formula  space group  case  functional  remark  result  experimental value
laitakarite (Bi₄Se₃)  R3̄m, rhombohedral  O(Se) (3-fold site), 1 in 12  HSE06+D3(BJ)  -  substitutional energy -0.18 eV  -
Ruddlesden–Popper Sr₃Ti₂O₇  -  -  HSE06  -  lattice parameter a 3.895 Å; unit-cell edge length c 20.33 Å; D_calc 5.069 g/cc; average nearest-neighbour interatomic distance 2.107 Å; avg. distance from Sr to its 9 NNs 2.706 Å  a = 3.903 Å
SrThBr₆  Pmma, orthorhombic  -  HSE06+D3(BJ)  -  theoretical band gap 3.80 eV  -
TiWNi₂Si₂  P2₁/m, monoclinic  -  SevenNet-0 (machine-learned potential)  -  bulk modulus B 204 GPa  -
SrScAgTe2Se  Cmc21  -  r2SCAN+rVV10  doubtful: it includes the strain energy of another functional's geometry  mixing energy relative to SrScAgTe₃ and SrScAgSe₃ in the Cmcm structure 15.11 meV/atom  -
RbIn₄I₅  I4/m, tetragonal  -  PBEsol  -  lowest ω_opt(Γ) (< 0 if imaginary) 18.66 cm-1  -
Tl₃OAt  P6₃/mmc, hexagonal  -  r2SCAN+D4  -  reciprocal of the direction-averaged inverse hole effective mass 0.375 mₑ  -
Sr₂Pt₃Sn  R3̄m, rhombohedral  neutral Hᵢ, 24-atom cell, from the pure elements  LDA  doubtful: it includes the strain energy of another functional's geometry  E_f -0.41 eV  -